Relaxed structures from a DFT study of Pb on Hf's site in HfS2 (P-3m1)

They can include metastable forms and reference structures, such as a clean host or a free molecule. Learned potentials proposed many of the starting structures, and made any amorphous part.

A periodic cell (Hf17PbS36), relaxed in r2SCAN+rVV10 with forces of up to 0.11 eV/Å left:
54
Lattice="10.8913 0 0 5.4457 9.4321 0 0 0 11.7602" pbc="T T T"
Pb 0.002 -0.001 0.001
Hf 9.065 3.163 0
Hf 14.518 6.283 0.042
Hf 12.705 9.427 0.039
Hf 5.447 3.138 0.062
S 3.609 2.08 1.426
S 12.688 5.232 1.418
S 9.099 5.252 1.427
S 10.878 8.371 1.415
S 7.272 2.098 1.465
S 10.89 2.201 1.474
S 5.458 5.245 1.46
S 7.347 8.327 1.478
S 14.444 8.335 1.523
S 1.818 1.048 4.45
S 5.447 1.049 4.444
S 9.075 1.05 4.449
S 3.632 4.193 4.445
S 7.262 4.193 4.442
S 10.892 4.194 4.449
S 5.449 7.334 4.45
S 9.078 7.335 4.448
S 12.705 7.335 4.449
Hf -0.001 -0.001 5.88
Hf 3.634 0 5.88
Hf 7.261 0 5.88
Hf 1.817 3.145 5.88
Hf 5.449 3.145 5.875
Hf 9.074 3.146 5.88
Hf 3.632 6.288 5.88
Hf 7.263 6.285 5.88
Hf 10.891 6.288 5.885
S 3.635 2.098 7.312
S 7.26 2.096 7.312
S 10.89 2.098 7.309
S 5.446 5.238 7.313
S 9.077 5.239 7.316
S 12.708 5.241 7.315
S 7.264 8.382 7.309
S 10.894 8.384 7.317
S 14.52 8.383 7.313
S 1.902 1.1 10.246
S 5.471 1.059 10.347
S 8.998 1.106 10.281
S 3.659 4.206 10.345
S 7.247 4.183 10.33
S 10.882 4.19 10.298
S 5.454 7.234 10.283
S 9.075 7.33 10.294
S 12.734 7.353 10.327
Hf 1.828 3.157 11.718
Hf 10.907 6.294 11.698
Hf 9.092 9.43 11.721
Hf 7.281 6.271 11.758

A periodic cell (Hf17PbS36, charge +2), relaxed in r2SCAN+rVV10 with forces of up to 0.16 eV/Å left:
54
Lattice="10.8913 0 0 5.4457 9.4321 0 0 0 11.7602" pbc="T T T"
Hf 11.046 6.427 0.002
Hf 3.873 6.453 0.023
Hf 7.389 0.078 0.056
Hf 2.094 3.502 0.129
Hf 5.58 3.166 0.199
Hf 9.345 3.233 0.218
Hf 3.793 0.062 0.4
Hf 7.454 6.578 0.403
S 11.313 1.677 0.853
S 14.847 8.605 1.089
S 5.617 5.29 1.536
S 9.298 5.311 1.532
S 12.9 5.476 1.52
S 7.505 2.161 1.562
S 3.777 2.258 1.636
S 11.157 8.463 1.576
S 7.483 8.447 1.758
S 1.738 1.024 4.434
S 8.911 1.006 4.386
S 3.488 4.106 4.448
S 5.328 7.232 4.408
S 5.269 1.001 4.456
S 7.104 4.136 4.472
S 10.776 4.122 4.48
S 8.93 7.288 4.541
S 12.559 7.251 4.456
Hf 16.214 9.385 5.655
Hf 14.39 6.185 5.836
Hf 12.532 9.367 5.816
Hf 5.285 3.084 5.915
Hf 8.921 3.095 5.87
Hf 12.599 3.097 5.922
Hf 7.122 6.191 5.913
Hf 10.761 6.222 5.936
Hf 8.968 9.392 5.939
S 14.397 8.33 7.221
S 7.106 2.005 7.26
S 10.747 1.981 7.276
S 5.286 5.179 7.318
S 8.938 5.16 7.349
S 12.597 5.183 7.342
S 10.778 8.338 7.345
S 7.052 8.368 7.329
S 3.489 2.035 7.389
Pb 16.012 9.137 9.431
S 8.546 1.817 10.09
S 7.552 3.702 10.222
S 5.856 6.679 10.238
S 12.879 7.454 10.318
S 3.841 4.167 10.392
S 11.079 4.333 10.437
S 5.388 1.09 10.512
S 9.155 7.509 10.535
S 1.607 1.197 10.932

A periodic cell (Hf17PbS36, charge -2), relaxed in r2SCAN+rVV10 with forces of up to 0.17 eV/Å left:
54
Lattice="10.8913 0 0 5.4457 9.4321 0 0 0 11.7602" pbc="T T T"
Hf 3.642 0.003 0.008
Hf 1.822 3.136 0.011
Hf 9.095 3.108 0.006
Hf 10.89 6.277 0.006
S 9.07 5.235 1.411
S 12.699 5.255 1.43
S 10.903 8.357 1.431
S 3.662 2.109 1.464
S 7.258 2.091 1.46
S 10.907 2.327 1.517
S 5.445 5.25 1.454
S 7.47 8.287 1.508
S 14.338 8.284 1.488
S 1.817 1.048 4.45
S 5.448 1.046 4.446
S 9.076 1.05 4.449
S 3.628 4.195 4.447
S 7.265 4.193 4.444
S 5.448 7.338 4.447
S 10.892 4.197 4.457
S 9.081 7.334 4.455
S 12.705 7.335 4.455
Hf 0 0 5.88
Hf 3.633 0 5.88
Hf 7.261 0 5.881
Hf 1.815 3.144 5.881
Hf 5.446 3.144 5.874
Hf 9.075 3.145 5.883
Hf 3.633 6.289 5.879
Hf 7.262 6.286 5.878
Hf 10.893 6.29 5.887
S 3.635 2.097 7.306
S 7.256 2.098 7.305
S 10.891 2.095 7.314
S 5.446 5.236 7.304
S 9.073 5.24 7.315
S 12.711 5.238 7.314
S 7.262 8.383 7.31
S 10.892 8.387 7.316
S 14.522 8.384 7.312
S 8.864 1.152 10.244
S 5.436 7.09 10.237
S 5.446 1.077 10.334
S 2.023 1.159 10.271
S 3.647 4.18 10.338
S 10.898 4.186 10.307
S 9.09 7.338 10.302
S 12.682 7.324 10.295
S 7.278 4.197 10.351
Pb 0.004 0 11.74
Hf 5.462 3.154 11.757
Hf 7.254 6.324 11.756
Hf 14.523 6.301 11.755
Hf 12.709 9.425 11.754

A periodic cell (Hf17PbS36, charge -1, atomic moments summing to 0.7 μB), relaxed in r2SCAN+rVV10 with forces of up to 0.15 eV/Å left:
54
Lattice="10.8913 0 0 5.4457 9.4321 0 0 0 11.7602" pbc="T T T"
Pb 0.007 0.008 0.021
Hf 7.267 0.008 0.021
Hf 9.088 3.147 0.004
Hf 5.458 3.151 0.034
Hf 3.64 6.298 0.025
S 3.637 2.104 1.449
S 9.09 5.254 1.422
S 12.696 5.251 1.424
S 10.894 8.375 1.425
S 7.273 2.109 1.466
S 10.906 2.283 1.505
S 5.457 5.249 1.462
S 7.426 8.311 1.498
S 14.382 8.312 1.514
S 5.449 1.048 4.447
S 9.079 1.051 4.448
S 3.628 4.196 4.446
S 7.266 4.194 4.446
S 5.448 7.34 4.449
S 1.816 1.05 4.451
S 10.893 4.199 4.457
S 9.08 7.335 4.458
S 12.707 7.336 4.456
Hf 3.632 0.004 5.883
Hf 7.265 0.003 5.882
Hf 10.891 0.002 5.882
Hf 1.816 3.145 5.883
Hf 5.447 3.147 5.873
Hf 9.078 3.145 5.883
Hf 3.635 6.289 5.882
Hf 7.26 6.287 5.882
Hf 10.894 6.291 5.892
S 3.636 2.102 7.31
S 7.257 2.1 7.309
S 10.892 2.097 7.315
S 5.446 5.236 7.311
S 9.074 5.24 7.317
S 12.714 5.24 7.317
S 7.262 8.384 7.312
S 10.894 8.391 7.317
S 14.523 8.384 7.314
S 1.962 1.135 10.264
S 5.464 1.077 10.34
S 8.942 1.135 10.273
S 3.66 4.202 10.344
S 7.263 4.195 10.342
S 10.898 4.202 10.304
S 5.449 7.179 10.27
S 9.082 7.345 10.303
S 12.716 7.351 10.319
Hf 3.648 0.015 11.745
Hf 1.831 3.153 11.741
Hf 10.904 6.298 11.735
Hf 7.27 6.303 11.757

A periodic cell (Hf17PbS36, charge +1, atomic moments summing to 0.7 μB), relaxed in r2SCAN+rVV10 with forces of up to 0.11 eV/Å left:
54
Lattice="10.8913 0 0 5.4457 9.4321 0 0 0 11.7602" pbc="T T T"
Hf 10.967 6.366 0.03
Hf 7.375 0.021 0.095
Hf 5.546 3.151 0.149
Hf 2.022 3.452 0.185
Hf 3.775 6.447 0.158
Hf 7.387 6.377 0.315
Hf 9.167 9.405 0.43
S 11.211 1.653 0.864
S 14.654 8.495 1.382
S 7.483 2.148 1.5
S 9.266 5.165 1.506
S 3.733 2.219 1.639
S 5.519 5.263 1.591
S 12.777 5.401 1.592
S 11.061 8.384 1.603
S 7.429 8.298 1.711
S 1.8 1.062 4.389
S 5.36 1.054 4.446
S 8.965 1.054 4.373
S 5.381 7.257 4.386
S 3.57 4.144 4.451
S 7.173 4.157 4.455
S 10.83 4.161 4.466
S 9.015 7.308 4.487
S 12.634 7.308 4.458
Hf 16.277 9.417 5.605
Hf 14.454 6.229 5.839
Hf 12.604 9.42 5.834
Hf 5.366 3.121 5.938
Hf 8.981 3.133 5.867
Hf 12.661 3.137 5.885
Hf 7.193 6.231 5.868
Hf 10.827 6.259 5.915
Hf 9.038 9.417 5.874
S 10.821 2.008 7.248
S 7.145 8.388 7.247
S 14.475 8.374 7.214
S 7.192 2.06 7.298
S 5.366 5.231 7.313
S 8.998 5.203 7.327
S 12.659 5.211 7.324
S 10.833 8.378 7.322
S 3.542 2.057 7.352
Pb 16.149 9.28 9.352
S 8.662 1.319 10.107
S 5.63 6.85 10.296
S 3.752 4.187 10.439
S 7.331 4.242 10.411
S 11.059 4.29 10.388
S 12.823 7.378 10.389
S 5.354 1.056 10.539
S 9.11 7.474 10.52
S 1.569 1.152 11.017
Hf 9.141 3.215 11.682

A periodic cell (Hf35PbS72), relaxed in r2SCAN+rVV10:
108
Lattice="10.8913 -6.2881 -5.8801 0 12.5762 -5.8801 10.8913 6.2881 5.8801" pbc="T T T"
S 10.893 -2.088 -7.321
S 9.073 1.055 -7.319
S 12.715 1.057 -7.32
S 7.264 4.192 -7.313
S 10.894 4.194 -7.311
S 14.525 4.193 -7.313
S 5.452 7.328 -7.319
S 9.08 7.336 -7.311
S 12.709 7.337 -7.311
S 16.337 7.329 -7.317
S 3.639 10.475 -7.317
S 7.274 10.481 -7.32
S 10.895 10.48 -7.314
S 14.516 10.482 -7.317
S 18.147 10.476 -7.31
Hf 7.259 0.009 -5.88
Hf 10.896 0.012 -5.896
Hf 5.448 3.144 -5.88
Hf 9.08 3.147 -5.879
Hf 12.709 3.148 -5.879
Hf 3.638 6.279 -5.881
Hf 7.267 6.288 -5.88
Hf 10.895 6.289 -5.878
Hf 14.522 6.287 -5.878
Hf 1.836 9.403 -5.876
Hf 5.46 9.428 -5.896
Hf 9.082 9.431 -5.879
Hf 12.706 9.431 -5.877
Hf 16.327 9.426 -5.891
Hf 19.949 9.403 -5.869
Hf 18.12 12.574 -5.873
S 12.714 -1.026 -4.452
S 5.472 11.522 -4.451
S 10.899 -4.08 -4.405
S 9.077 -1.025 -4.45
S 7.262 2.101 -4.444
S 10.895 2.097 -4.448
S 14.526 2.101 -4.444
S 5.452 5.237 -4.445
S 9.079 5.241 -4.444
S 12.709 5.241 -4.443
S 16.335 5.235 -4.443
S 3.654 8.37 -4.448
S 7.266 8.384 -4.448
S 10.894 8.384 -4.442
S 14.52 8.382 -4.445
S 18.133 8.366 -4.443
S 1.92 11.477 -4.4
S 9.084 11.527 -4.444
S 12.701 11.527 -4.442
S 16.313 11.52 -4.444
S 19.87 11.473 -4.392
S 1.918 1.104 -1.488
S 19.868 1.1 -1.481
S 10.889 16.657 -1.476
S 9.086 1.05 -1.438
S 12.703 1.05 -1.436
S 5.475 1.057 -1.436
S 16.316 1.055 -1.429
S 3.655 4.211 -1.438
S 7.268 4.195 -1.436
S 10.894 4.193 -1.438
S 14.521 4.193 -1.432
S 18.133 4.207 -1.433
S 5.453 7.342 -1.437
S 9.079 7.336 -1.438
S 12.708 7.335 -1.437
S 16.336 7.339 -1.435
S 7.262 10.475 -1.436
S 10.893 10.479 -1.433
S 14.525 10.476 -1.436
S 9.074 13.603 -1.428
S 12.71 13.602 -1.431
Pb 0.002 0 0
Hf 3.668 0.003 -0.008
Hf 7.276 0 -0.002
Hf 10.894 0 0
Hf 14.511 0.001 0.002
Hf 9.082 3.146 -0.003
Hf 12.705 3.146 -0.001
Hf 16.327 3.149 0.015
Hf 1.839 3.174 -0.012
Hf 5.461 3.151 0.011
Hf 19.952 3.173 -0.004
Hf 3.639 6.3 -0.001
Hf 7.266 6.29 -0.002
Hf 10.893 6.288 -0.002
Hf 14.521 6.289 -0.001
Hf 5.448 9.432 0
Hf 9.079 9.429 -0.002
Hf 12.708 9.429 -0.002
Hf 7.258 12.565 0.001
Hf 10.892 12.565 0.016
S 3.64 2.101 1.43
S 7.271 2.095 1.436
S 10.893 2.096 1.433
S 14.514 2.096 1.44
S 18.148 2.102 1.437
S 5.451 5.248 1.437
S 9.079 5.24 1.43
S 12.708 5.241 1.431
S 16.336 5.249 1.438
S 7.263 8.384 1.433
S 10.894 8.383 1.431
S 14.524 8.385 1.433
S 9.073 11.519 1.44
S 12.715 11.521 1.438
S 10.894 14.664 1.44

A periodic cell (Hf35PbS72, charge +2), relaxed in r2SCAN+rVV10 with forces of up to 0.13 eV/Å left:
108
Lattice="10.8913 -6.2881 -5.8801 0 12.5762 -5.8801 10.8913 6.2881 5.8801" pbc="T T T"
S 9.17 7.361 -7.351
S 18.243 10.584 -7.359
S 9.126 1.047 -7.277
S 12.794 1.11 -7.303
S 7.345 4.208 -7.348
S 10.987 4.229 -7.344
S 14.604 4.25 -7.334
S 5.508 7.362 -7.323
S 12.801 7.37 -7.331
S 16.439 7.37 -7.334
S 7.316 10.491 -7.326
S 10.975 10.478 -7.347
S 14.6 10.521 -7.307
S 10.999 -2.009 -7.177
S 3.673 10.59 -7.209
Hf 10.996 0.119 -5.861
Hf 5.504 3.211 -5.91
Hf 9.199 3.24 -5.926
Hf 12.806 3.219 -5.881
Hf 3.689 6.32 -5.865
Hf 7.344 6.315 -5.927
Hf 10.986 6.345 -5.906
Hf 14.62 6.33 -5.888
Hf 5.522 9.429 -5.883
Hf 12.79 9.449 -5.884
Hf 16.427 9.439 -5.926
Hf 9.146 9.451 -5.895
Hf 12.944 -2.835 -5.774
Hf 14.563 12.568 -5.832
Hf 18.173 12.591 -5.797
Hf 7.364 0.189 -5.722
Hf 1.921 9.494 -5.712
Hf 9.278 -3.057 -5.606
Hf 3.7 12.504 -5.557
S 11.253 -4.64 -4.98
S 20.143 11.664 -4.74
S 5.565 5.234 -4.463
S 9.158 5.278 -4.475
S 12.8 5.302 -4.454
S 16.426 5.258 -4.458
S 7.349 8.39 -4.468
S 10.966 8.408 -4.458
S 14.632 8.431 -4.462
S 18.235 8.423 -4.47
S 9.144 11.544 -4.476
S 9.172 -0.955 -4.354
S 7.363 2.178 -4.404
S 10.978 2.195 -4.439
S 14.63 2.168 -4.449
S 3.77 8.345 -4.405
S 5.611 11.504 -4.363
S 12.733 11.526 -4.43
S 16.418 11.536 -4.424
S 12.821 -0.882 -4.348
S 2 11.409 -4.262
S 19.372 1.942 -1.681
S 9.172 7.37 -1.551
S 11.064 16.292 -1.615
S 9.135 1.017 -1.494
S 7.333 4.185 -1.506
S 11.003 4.176 -1.514
S 5.492 7.389 -1.523
S 12.87 7.36 -1.477
S 7.349 10.527 -1.483
S 5.401 1.027 -1.352
S 12.789 1.06 -1.425
S 18.328 3.828 -1.439
S 3.727 4.25 -1.444
S 14.659 4.179 -1.356
S 16.49 7.297 -1.395
S 11.008 10.488 -1.447
S 14.607 10.476 -1.445
S 9.157 13.599 -1.439
S 12.815 13.611 -1.386
S 16.312 1.092 -1.345
S 1.483 1.136 -0.823
Hf 7.314 6.329 -0.168
Hf 11.004 6.322 -0.204
Hf 9.155 3.097 -0.121
Hf 5.549 9.527 -0.055
Hf 9.157 9.474 -0.082
Hf 7.311 0.007 -0.033
Hf 10.961 -0.012 -0.026
Hf 5.552 3.143 -0.001
Hf 12.755 3.141 -0.012
Hf 14.629 6.297 0.025
Hf 3.779 6.429 0.004
Hf 12.8 9.46 0.009
Hf 7.385 12.63 -0.002
Hf 10.978 12.604 -0.002
Hf 9.179 15.791 0.011
Hf 16.338 3.084 0.191
S 9.155 5.253 1.276
S 7.339 8.379 1.293
S 7.378 2.123 1.394
S 10.933 2.104 1.372
S 5.583 5.312 1.372
S 12.732 5.284 1.408
S 10.955 8.339 1.377
S 14.617 8.396 1.437
S 9.158 11.502 1.423
S 14.52 2.088 1.528
S 3.747 2.211 1.508
S 16.471 5.256 1.457
S 12.787 11.516 1.451
S 10.929 14.674 1.468
S 18.289 2.113 1.553
Pb 10.231 6.078 3.749

A periodic cell (Hf35PbS72, charge -2), relaxed in r2SCAN+rVV10:
108
Lattice="10.8913 -6.2881 -5.8801 0 12.5762 -5.8801 10.8913 6.2881 5.8801" pbc="T T T"
S 10.895 -2.065 -7.331
S 9.074 1.064 -7.322
S 12.714 1.064 -7.321
S 7.262 4.191 -7.319
S 10.894 4.196 -7.327
S 14.528 4.191 -7.319
S 5.461 7.323 -7.321
S 9.082 7.334 -7.326
S 12.707 7.334 -7.326
S 16.328 7.325 -7.321
S 3.66 10.464 -7.326
S 7.281 10.476 -7.32
S 10.895 10.483 -7.318
S 14.508 10.476 -7.321
S 18.129 10.463 -7.327
Hf 9.074 -3.134 -5.882
Hf 7.267 -0.007 -5.88
Hf 10.894 0.002 -5.885
Hf 5.449 3.144 -5.88
Hf 9.077 3.145 -5.888
Hf 12.712 3.146 -5.888
Hf 3.63 6.295 -5.879
Hf 7.265 6.285 -5.887
Hf 10.894 6.287 -5.898
Hf 14.525 6.285 -5.888
Hf 1.823 9.421 -5.878
Hf 5.452 9.43 -5.884
Hf 9.083 9.432 -5.887
Hf 12.707 9.432 -5.887
Hf 16.337 9.431 -5.884
S 7.265 2.114 -4.451
S 10.895 2.114 -4.454
S 9.086 5.244 -4.454
S 12.703 5.244 -4.454
S 7.28 8.375 -4.452
S 10.896 8.376 -4.453
S 14.508 8.375 -4.452
S 10.896 -3.913 -4.398
S 9.064 -0.981 -4.445
S 12.725 -0.98 -4.445
S 14.524 2.115 -4.45
S 5.466 5.231 -4.449
S 16.323 5.231 -4.449
S 3.684 8.338 -4.443
S 18.104 8.337 -4.443
S 2.059 11.389 -4.396
S 19.73 11.388 -4.396
S 5.516 11.509 -4.447
S 9.096 11.517 -4.449
S 12.693 11.517 -4.449
S 16.273 11.51 -4.446
S 2.066 1.193 -1.489
S 19.723 1.192 -1.49
S 10.893 16.481 -1.488
S 5.517 1.067 -1.433
S 9.096 1.059 -1.431
S 12.693 1.059 -1.431
S 16.272 1.067 -1.433
S 3.686 4.24 -1.437
S 7.28 4.201 -1.427
S 10.893 4.2 -1.426
S 14.509 4.202 -1.427
S 18.104 4.239 -1.437
S 5.466 7.345 -1.43
S 9.085 7.332 -1.425
S 12.703 7.333 -1.425
S 16.323 7.345 -1.43
S 7.266 10.461 -1.429
S 10.894 10.463 -1.425
S 14.524 10.462 -1.429
S 9.064 13.555 -1.434
S 12.725 13.556 -1.435
Hf 3.644 0.001 0
Hf 7.261 0 0.001
Hf 10.895 0 0
Hf 14.528 0 0.001
Hf 18.145 -0.001 0
Hf 5.452 3.146 0.005
Hf 9.082 3.144 0.008
Hf 12.706 3.144 0.007
Hf 16.337 3.146 0.004
Hf 1.825 3.156 -0.002
Hf 3.631 6.282 0
Hf 7.264 6.291 0.008
Hf 10.894 6.289 0.018
Hf 14.525 6.292 0.008
Hf 5.449 9.432 0
Hf 9.077 9.43 0.009
Hf 12.712 9.431 0.009
Hf 7.267 12.582 0.001
Hf 10.895 12.574 0.006
Hf 9.073 15.708 0.002
S 3.659 2.113 1.448
S 7.281 2.1 1.442
S 10.894 2.093 1.438
S 14.508 2.101 1.441
S 18.129 2.112 1.447
S 9.082 5.242 1.446
S 12.706 5.243 1.446
S 5.461 5.252 1.442
S 16.328 5.252 1.442
S 7.261 8.385 1.439
S 10.895 8.38 1.447
S 14.528 8.386 1.439
S 9.075 11.512 1.442
S 12.715 11.512 1.443
S 10.894 14.641 1.451
Pb 10.894 6.288 5.868

A periodic cell (Hf35PbS72, charge -1, atomic moments summing to 0.7 μB), relaxed in r2SCAN+rVV10:
108
Lattice="10.8913 -6.2881 -5.8801 0 12.5762 -5.8801 10.8913 6.2881 5.8801" pbc="T T T"
Pb 10.896 6.292 -11.75
S 10.896 -2.072 -7.324
S 9.075 1.065 -7.32
S 12.718 1.065 -7.321
S 7.265 4.195 -7.316
S 10.897 4.198 -7.317
S 14.53 4.196 -7.315
S 5.459 7.33 -7.32
S 9.084 7.34 -7.317
S 12.71 7.34 -7.317
S 16.335 7.331 -7.319
S 3.652 10.475 -7.321
S 7.28 10.483 -7.32
S 10.897 10.487 -7.315
S 14.514 10.483 -7.319
S 18.142 10.475 -7.319
Hf 9.073 -3.125 -5.883
Hf 7.266 0.006 -5.879
Hf 10.897 0.014 -5.891
Hf 5.451 3.149 -5.88
Hf 9.08 3.151 -5.883
Hf 12.714 3.15 -5.884
Hf 3.638 6.291 -5.88
Hf 7.268 6.29 -5.884
Hf 10.897 6.292 -5.888
Hf 14.526 6.29 -5.883
Hf 1.829 9.422 -5.878
Hf 5.46 9.433 -5.89
Hf 9.085 9.437 -5.883
Hf 12.709 9.437 -5.882
Hf 16.334 9.433 -5.889
Hf 19.964 9.422 -5.876
S 9.073 -0.999 -4.45
S 12.722 -0.999 -4.451
S 10.897 2.112 -4.451
S 7.276 8.383 -4.451
S 10.897 -3.988 -4.392
S 7.266 2.113 -4.447
S 14.528 2.113 -4.447
S 5.463 5.239 -4.447
S 9.085 5.247 -4.449
S 12.709 5.246 -4.449
S 16.332 5.238 -4.447
S 3.671 8.358 -4.448
S 10.896 8.385 -4.449
S 14.517 8.383 -4.45
S 18.123 8.358 -4.447
S 1.995 11.434 -4.389
S 19.799 11.434 -4.387
S 5.496 11.519 -4.45
S 9.093 11.527 -4.447
S 12.701 11.527 -4.446
S 16.298 11.519 -4.448
S 1.989 1.149 -1.488
S 19.804 1.148 -1.487
S 10.896 16.579 -1.484
S 5.495 1.066 -1.432
S 9.093 1.059 -1.433
S 12.702 1.059 -1.432
S 16.299 1.066 -1.43
S 3.67 4.228 -1.433
S 7.277 4.203 -1.43
S 10.897 4.201 -1.431
S 14.517 4.202 -1.429
S 18.123 4.227 -1.432
S 5.463 7.348 -1.433
S 9.085 7.339 -1.43
S 12.709 7.339 -1.43
S 16.332 7.348 -1.432
S 7.266 10.473 -1.432
S 10.897 10.474 -1.428
S 14.528 10.473 -1.432
S 9.072 13.584 -1.429
S 12.721 13.584 -1.43
Hf 3.653 0.005 -0.002
Hf 7.269 0.005 -0.001
Hf 10.897 0.005 0
Hf 14.525 0.004 0.001
Hf 18.14 0.005 0.001
Hf 9.085 3.148 0.003
Hf 12.709 3.148 0.004
Hf 1.83 3.164 -0.005
Hf 5.46 3.153 0.009
Hf 16.334 3.153 0.01
Hf 3.637 6.295 0
Hf 7.268 6.296 0.004
Hf 10.897 6.293 0.009
Hf 14.526 6.296 0.004
Hf 5.452 9.437 0
Hf 9.08 9.435 0.004
Hf 12.714 9.435 0.004
Hf 7.265 12.579 0.001
Hf 10.897 12.572 0.011
S 3.652 2.111 1.439
S 7.279 2.102 1.439
S 10.896 2.099 1.436
S 14.514 2.102 1.44
S 18.142 2.111 1.441
S 9.083 5.246 1.437
S 12.71 5.246 1.438
S 5.459 5.255 1.439
S 16.335 5.255 1.44
S 7.265 8.39 1.436
S 10.897 8.387 1.438
S 14.53 8.39 1.436
S 9.076 11.521 1.441
S 12.718 11.521 1.441
S 10.898 14.657 1.444

A periodic cell (Hf35PbS72, charge +1, atomic moments summing to 0.7 μB), relaxed in r2SCAN+rVV10:
108
Lattice="10.8913 -6.2881 -5.8801 0 12.5762 -5.8801 10.8913 6.2881 5.8801" pbc="T T T"
S 11.055 -2.012 -7.26
S 9.132 1.084 -7.272
S 12.8 1.107 -7.273
S 7.33 4.21 -7.293
S 10.962 4.225 -7.291
S 14.599 4.239 -7.279
S 5.505 7.375 -7.298
S 9.153 7.366 -7.324
S 12.792 7.375 -7.295
S 16.42 7.367 -7.273
S 7.305 10.504 -7.302
S 10.975 10.491 -7.316
S 14.609 10.514 -7.27
S 18.248 10.49 -7.261
S 3.642 10.616 -7.139
Hf 10.946 0.094 -5.871
Hf 9.151 3.198 -5.852
Hf 12.774 3.213 -5.854
Hf 16.422 3.238 -5.85
Hf 7.335 6.314 -5.883
Hf 10.968 6.335 -5.884
Hf 5.514 9.437 -5.857
Hf 9.145 9.456 -5.882
Hf 12.788 9.46 -5.851
Hf 10.977 12.569 -5.872
Hf 7.343 0.041 -5.787
Hf 14.646 0.144 -5.826
Hf 5.528 3.189 -5.827
Hf 3.687 6.325 -5.845
Hf 14.6 6.332 -5.845
Hf 16.418 9.454 -5.843
Hf 18.286 12.546 -5.771
Hf 14.631 12.592 -5.824
Hf 12.908 -2.824 -5.688
Hf 20.037 9.5 -5.725
Hf 1.903 9.498 -5.632
Hf 3.703 12.513 -5.457
S 11.208 -4.599 -4.95
S 9.146 11.55 -4.45
S 20.053 11.552 -4.469
S 9.191 -1.078 -4.439
S 7.349 2.133 -4.392
S 10.962 2.156 -4.415
S 14.603 2.168 -4.397
S 5.549 5.258 -4.421
S 9.15 5.291 -4.438
S 12.771 5.293 -4.423
S 16.401 5.264 -4.403
S 3.775 8.345 -4.37
S 7.345 8.407 -4.443
S 10.954 8.416 -4.438
S 14.592 8.417 -4.41
S 18.19 8.378 -4.374
S 16.398 11.544 -4.389
S 12.755 11.553 -4.417
S 12.783 -0.855 -4.311
S 5.63 11.496 -4.31
S 1.989 11.412 -4.182
S 19.636 1.249 -1.624
S 9.131 1.016 -1.466
S 10.993 4.157 -1.532
S 5.487 7.398 -1.453
S 9.115 7.395 -1.535
S 12.862 7.384 -1.506
S 11.002 16.299 -1.475
S 12.792 1.045 -1.42
S 16.376 1.083 -1.364
S 3.715 4.246 -1.368
S 7.313 4.204 -1.449
S 14.626 4.212 -1.398
S 18.207 4.259 -1.412
S 16.453 7.358 -1.393
S 7.32 10.522 -1.426
S 10.983 10.499 -1.419
S 14.629 10.492 -1.414
S 9.142 13.607 -1.369
S 5.377 1.034 -1.282
S 12.801 13.635 -1.349
S 1.537 1.153 -0.692
Hf 10.982 6.322 -0.309
Hf 9.15 3.101 -0.104
Hf 20.031 3.203 -0.113
Hf 7.296 6.341 -0.085
Hf 7.313 0.014 0.002
Hf 12.791 3.114 -0.035
Hf 14.652 6.323 -0.007
Hf 9.131 9.493 -0.038
Hf 12.816 9.482 -0.013
Hf 7.361 12.634 0.049
Hf 10.973 12.613 0.036
Hf 16.416 3.135 0.065
Hf 5.539 3.152 0.064
S 9.177 5.263 1.276
S 12.726 5.287 1.342
S 10.966 8.326 1.339
S 7.392 2.126 1.429
S 10.951 2.129 1.384
S 18.335 2.158 1.448
S 5.57 5.322 1.437
S 7.349 8.395 1.387
S 14.577 2.139 1.479
S 16.4 5.27 1.48
S 14.583 8.39 1.456
S 9.155 11.503 1.462
S 12.79 11.505 1.466
S 3.752 2.233 1.589
S 10.942 14.636 1.552
Pb 10.795 6.126 3.397

A periodic cell (Hf17PbS36), relaxed in HSE06 with forces of up to 0.10 eV/Å left:
54
Lattice="10.8913 0 0 5.4457 9.4321 0 0 0 11.7602" pbc="T T T"
Pb 0.003 -0.001 0.002
Hf 5.45 3.14 0.048
Hf 7.28 6.266 0
Hf 14.514 6.283 0.04
Hf 12.7 9.425 0.036
S 3.614 2.084 1.421
S 12.688 5.23 1.421
S 9.1 5.251 1.43
S 10.877 8.373 1.421
S 7.273 2.099 1.455
S 10.89 2.18 1.461
S 5.456 5.242 1.454
S 7.333 8.337 1.463
S 14.454 8.342 1.506
S 5.448 1.051 4.447
S 3.634 4.192 4.449
S 7.261 4.191 4.445
S 10.892 4.192 4.448
S 9.077 7.336 4.448
S 12.706 7.335 4.449
S 1.819 1.048 4.453
S 9.075 1.051 4.451
S 5.45 7.333 4.452
Hf 3.636 -0.001 5.88
Hf 7.261 0.001 5.88
Hf 1.817 3.146 5.88
Hf 5.45 3.145 5.879
Hf 9.074 3.147 5.88
Hf 3.632 6.288 5.88
Hf 7.264 6.284 5.88
Hf 10.89 6.288 5.881
Hf 5.445 9.431 5.88
S 3.634 2.097 7.311
S 7.262 2.096 7.312
S 10.89 2.098 7.307
S 5.447 5.239 7.312
S 9.079 5.24 7.314
S 12.707 5.242 7.311
S 7.264 8.382 7.307
S 10.894 8.382 7.313
S 14.52 8.383 7.31
S 1.893 1.092 10.261
S 5.471 1.059 10.342
S 9.013 1.095 10.297
S 3.657 4.205 10.343
S 7.248 4.183 10.327
S 10.884 4.195 10.304
S 5.453 7.253 10.3
S 9.075 7.328 10.304
S 12.729 7.349 10.332
Hf 3.649 0 11.724
Hf 1.827 3.157 11.72
Hf 10.903 6.294 11.712
Hf 9.066 3.166 11.758
